## YRbS₂ (R3̄m), -1% (0001) biaxial strain
HSE06@PBE results
calculated bandgap energy: 3.24 eV
experimental value: YRbS2 (R-3m): band gap = 4.04 eV (doped, band edge in photoluminescence excitation)

## BaSe (Fm3̄m), in the unit cell of BaS
GW (G0W0@PBEsol) results
calculated bandgap energy: 2.90 eV
experimental value: unstrained BaSe (NaCl type, Fm-3m): band gap = 3.42 eV (single crystal, 2 K, indirect, X conduction band to Γ valence band)